Simulation summary

With rev-vdW-DF2, we obtain for WMoSTe3 (Imm2) (-2% biaxial strain in the (010) plane) (remark: doubtful) a strain energy E<sub>s</sub> of 10.93 meV/atom.
Measurements on NbP (non-centrosymmetric body-centred tetragonal (NbAs type), I41md) at ambient pressure find a highest zone-centre phonon of 389.2 cm⁻¹ (single crystal, 300 K, polarized micro-Raman). With GGA-PBEsol, we obtain for NbP (I41md) (at 5 GPa) (remark: without LO-TO splitting) a highest phonon wavenumber at q = 0 (without LO–TO splitting) of 402 cm-1.
Calculations on LiInO2 (Pna21) (at 4 GPa) with MACE-MPA-0 (machine-learned potential) yield an enthalpy difference with respect to the P-6m2 structure of -23.24 meV/atom.
With GGA-PBE, we obtain for In<sub>3</sub>Ag<sub>5</sub>O<sub>4</sub> (C2/m, No. 12) a ΔE<sub>f</sub> of -0.27 eV atom⁻¹.
With GGA-PBE, we obtain for ordered Hf<sub>0.75</sub>Zr<sub>0.25</sub>Se<sub>2</sub> (C2/m, No. 12) (+2% biaxial strain in the (100) plane) a hole effective mass (harmonic mean over directions) of 0.523 mₑ.
With MACE-MPA-0 (machine-learned potential), we obtain for SnZn<sub>4</sub>O<sub>5</sub> (Imm2, No. 44) a lowest ω<sub>opt</sub>(Γ) (< 0 if imaginary) of 48.32 cm-1.
With GGA-PBE, we obtain for InGeSbTe4 (I-4m2) (at 2 GPa) an electronic density of states near the Fermi level (within about 0.2 eV) of 0.365 states/eV per atom.
Calculations on VNbO<sub>4</sub> (Cmmm, No. 65) (spins alternating (001) planes) with PBE+U yield a magnetic moment per atom of 0.00 Bohr magnetons per atom.
With GGA-PBEsol, we obtain for CaHgBr<sub>3</sub> (R3c, No. 161) an atomic volume of 31.7 Å³ per atom.
When unstrained WO3 (P21/c) is measured, the volume is 13.22 Å³/atom (diffraction). With GGA-PBEsol, we obtain for monoclinic tungsten(VI) oxide (P2<sub>1</sub>/c, No. 14) (+2.4% biaxial strain in the (100) plane) an atomic volume of 14.2 Å³ per atom.
With PBE0, we obtain for In3P2As (Pmm2) (+2% biaxial strain in the (001) plane) a calculated E<sub>gap</sub> of 1.43 eV.
Calculations on copper iron selenide (CuFeSe<sub>2</sub>) (P-42m, No. 111) (+3% biaxial strain in the (001) plane, other dimensions held) with GGA-PBEsol yield a magnetic moment per atom of 0.00 Bohr magnetons per atom.
Calculations on IrNiCu (Fmm2, No. 42) with optB88-vdW (remark: doubtful) yield a magnetic moment per atom of 0.20 Bohr magnetons per atom.
With GGA-PBE, we obtain for Hf<sub>2</sub>CSi (R-3m, No. 166) an atomic volume of 15.6 Å³ per atom.
With GGA-PBE, we obtain for HfGeSi<sub>4</sub>N<sub>8</sub> (I-4, No. 82) (remark: doubtful) a hole effective mass (harmonic mean over directions) of 2.311 mₑ.
Measurements on TiPt (Pm-3m) at ambient pressure find a volume of 16.26 Å³/atom (diffraction). With MEAM (force field), we obtain for B2 TiPt (Pm-3m) (at 3 GPa) an atomic volume of 15.9 Å³ per atom.
Calculations on RbFeTe<sub>2</sub> (C2/c, No. 15) (+1.5% biaxial strain in the (100) plane) with HSE yield a calculated E<sub>gap</sub> of 1.42 eV.
With SevenNet-l3i5 (machine-learned potential), we obtain for Ce<sub>3</sub>Sn (Pm-3m, No. 221) a ΔE<sub>f</sub> of -0.42 eV atom⁻¹.
Calculations on L12 PdCu<sub>3</sub> (+2% biaxial strain in the (111) plane) with GGA-PBEsol (remark: without LO-TO splitting) yield a highest phonon wavenumber at q = 0 (without LO–TO splitting) of 248 cm-1.
With MS2, we obtain for SbBN<sub>2</sub> (R3m, No. 160) a calculated E<sub>gap</sub> of 0.00 eV.
Calculations on CsK2Cr2F9 (P-62c) with PBE+U yield a max. atomic spin moment m<sub>s</sub> of 2.900 Bohr magnetons.
With r²SCAN, we obtain for ZrFe<sub>6</sub>Si<sub>6</sub> (Cmmm, No. 65) (+2.25% uniaxial strain along [1-100], other dimensions held) an electronic density of states near the Fermi level (within about 0.4 eV) of 0.620 states/eV per atom and a max. atomic spin moment m<sub>s</sub> of 2.079 Bohr magnetons.
With GGA-PBE, we obtain for ordered Mg<sub>0.75</sub>Zn<sub>0.25</sub>O (Cmmm, No. 65) (-2.4% uniaxial strain along [010]) a longest Zn bond length in the first coordination shell of 2.188 Å and an average lateral strain of 0.787 %.
Calculations on TaWCN (Pmm2, No. 25) with GGA-PBE yield a theoretical density of 15.02 g/cc, an average nearest-neighbor distance of 2.210 Å, a lattice parameter along the a axis of 2.868 Å, a cell length b of 2.951 Å, a c of 10.21 Å and a ⟨d⟩ from the W site to its 6 NNs of 2.208 Å.
Calculations on CoNi<sub>7</sub>Al<sub>8</sub> (Pmmm, No. 47) (-1% biaxial strain in the (001) plane) with GGA-PBEsol yield an electronic density of states near the Fermi level (within about 0.4 eV) of 0.472 states/eV per atom, a spin polarization P close to the Fermi level of -1.56 % and a max. atomic spin moment m<sub>s</sub> of 0.399 Bohr magnetons.
Calculations on TiHfCSi (R3m, No. 160) with GGA-PBEsol yield a theoretical density of 7.888 g/cc, an average nearest-neighbor distance of 2.297 Å, a lattice parameter along the a axis of 3.142 Å, a c of 19.68 Å and a ⟨d⟩ from the Si site to its 6 NNs of 2.753 Å.
With GGA-PBEsol, we obtain for half-Heusler ScNiBi (-2.4% biaxial strain in the (001) plane, other dimensions held) (remark: doubtful: the gap is so narrow that the bands may be crossed or inverted) a calculated minimum direct band gap of 1.135 eV.
With WC, we obtain for SrZrCo<sub>4</sub>As<sub>4</sub> (C2/m, No. 12) (no spin) a calculated E<sub>gap</sub> of 0.00 eV.
Calculations on YAl2P (P6222) with LDA yield an electronic density of states near the Fermi level (within about 0.4 eV) of 0.542 states/eV per atom.
With GGA-PBEsol, we obtain for NiRu (P4/mmm, No. 123) an atomic volume of 11.9 Å³ per atom.
With CHGNet 0.3.0 (machine-learned potential), we obtain for NaCl-type mercuric sulfide a modulus of rigidity (Hill average) of 5.44 GPa, a Young's modulus E in the Hill approximation of 15.85 GPa, a c<sub>11</sub> of 66.24 GPa, a c<sub>12</sub> of 58.36 GPa, a c<sub>44</sub> of 6.75 GPa and a Poisson's ratio (Voigt–Reuss–Hill average) of 0.457.
With SevenNet-l3i5 (machine-learned potential), we obtain for ordered ZnS<sub>0.25</sub>Se<sub>0.25</sub>Te<sub>0.5</sub> (P4/mmm, No. 123) an atomic volume of 21.4 Å³ per atom.